First-principles data

GGA-PBE run on tetragonal TaRuCo2 (space group P4/mmm, no. 123), Pd-for-Ru substitution (PdRu), doped with 12.5% palladium finished: mean density of states in a window of roughly ±0.4 eV centred on E_F = 1.084 states/eV per atom
GGA-PBEsol run on (010)-oriented orthorhombic Fe6Co5Ni surface (space group Cmmm, no. 65), film 17.8 angstroms in thickness finished: mean density of states in a window of roughly ±0.2 eV centred on E_F = 0.877 states/eV per atom, DOS spin polarization near E_F = -63.61 %, maximum site-projected spin moment = 2.860 μB
DFT-LDA run on 6R-PbI2 (space group R-3m, no. 166), two-dimensional structure, 1L finished: CBM depth below vacuum = 3.9 eV
GGA-PBEsol run on (100)-oriented tetragonal CaZn2Ge2 surface (space group P4/nmm, no. 129), film 8.5 angstroms in thickness finished: work function = 3.9 eV
DFT-LDA run on tetragonal Si3CGe2 (space group I-4m2, no. 119), P-for-C substitution (PC), 1 of 5 replaced finished: unit-cell parameter a = 3.668 angstrom, c = 15.43 angstrom, average distance from the impurity site to the 4 nearest atoms = 2.413 angstrom, ΔV/V (per-atom volumes) = 3.403 %
DFT-LDA run on (010)-oriented monoclinic NbWCN surface (space group Cm, no. 8), film 8.7 angstroms in thickness finished: mean density of states in a window of roughly ±0.2 eV centred on E_F = 0.525 states/eV per atom
GGA-PBEsol run on Si2N2O (space group Cmc21), (010) surface, 8.3 Å film (remark: doubtful: it includes the strain energy of another functional's geometry) finished: surface energy = 2.2 J m-2
PBE+D3 run on (100)-oriented tetragonal CsLiBr2 surface (space group P4/nmm, no. 129), film 7.8 angstroms in thickness finished: CBM depth below vacuum = 1.8 eV
revPBE run on tetragonal BaPd2PAs (space group P4/mmm, no. 123) (remark: doubtful: it includes the strain energy of another functional's geometry) finished: enthalpy of formation = -0.8 eV per atom
HSE06@PBE run on (001)-oriented rock-salt MgS surface (space group Fm-3m, no. 225), film 12.9 angstroms in thickness finished: CBM depth below vacuum = 2.3 eV
HSE06@PBE run on (010)-oriented monoclinic BiNbO4 surface (space group P2/c, no. 13), film 5.7 angstroms in thickness finished: theoretical smallest valence-to-conduction band gap at the same k-point = 4.298 eV [experimental value: bulk BiNbO4 (P-1): band gap = 3.36 eV (powder, diffuse reflectance)]
PET-OMat-S (machine-learned potential) run on (11-20)-oriented trigonal InAlAsP surface (space group P3m1, no. 156), film 8.2 angstroms in thickness finished: surface energy = 0.6 J m-2
DFT-LDA run on monoclinic HfZrS4 (space group C2/m, no. 12), two-dimensional structure, 1L finished: CBM depth below vacuum = 5.6 eV
HSE06@PBE run on K2NaCl3 (space group I4/mmm) finished: theoretical electronic band gap = 6.1 eV
HSE06@PBE run on (100)-oriented orthorhombic ZnSiN2 surface (space group Pna2_1, no. 33), film 10.5 angstroms in thickness finished: theoretical electronic band gap = 3.4 eV
GGA-PBEsol run on (11-20)-oriented trigonal AlGa2As3 surface (space group P3m1, no. 156), film 6.0 angstroms in thickness finished: theoretical electronic band gap = 0.2 eV
GGA-PBEsol run on (100)-oriented tetragonal In3As2Sb surface (space group I-4m2, no. 119), film 6.6 angstroms in thickness finished: CBM depth below vacuum = 4.6 eV
r2SCAN+D3(BJ) run on bulk Janus 2H-MoSSe finished: theoretical largest energy gap near the Fermi level = 0.925 eV, theoretical E_gap (HOMO-LUMO) = 0.925 eV [experimental value: MoSSe (P3m1): band gap = 1.96 eV (film, 1 layer, 13 K, scanning tunnelling spectroscopy)]
GGA-PBEsol run on TiSnS4, slab cut parallel to the (110) plane, ~8 Å thick, indexed on the ordered crystal's axes, outermost S replaced by Se finished: CBM depth below vacuum = 5.5 eV
GGA-PBE run on monoclinic Y2ScAlN4 (space group P2/m, no. 10) finished: unit-cell parameter a = 5.678 angstrom, lattice parameter b = 3.267 angstrom, c = 5.721 angstrom
GGA-PBE run on orthorhombic HfSn3O8 (space group Pmmm, no. 47), neutral Sn monovacancy (VSn) (site 3 of 3), 24-atom simulation cell, with respect to the elemental phases finished: E_f = 11.6 eV
RPBE+D3 run on rhombohedral In2SeS (space group R3m, no. 160), two-dimensional structure, 3 ML (remark: doubtful) finished: CBM depth below vacuum = 4.8 eV
CHGNet 0.3.0 (machine-learned potential) run on ferroelectric LiTaO3 finished: volume per atom = 11 Å3/atom [experimental value: volume = 10.56 Å³/atom (diffraction)]
DFT-LDA run on tetragonal SnO, two-dimensional structure, 1L (remark: doubtful: it includes the strain energy of another functional's geometry) finished: enthalpy of formation = -1.5 eV per atom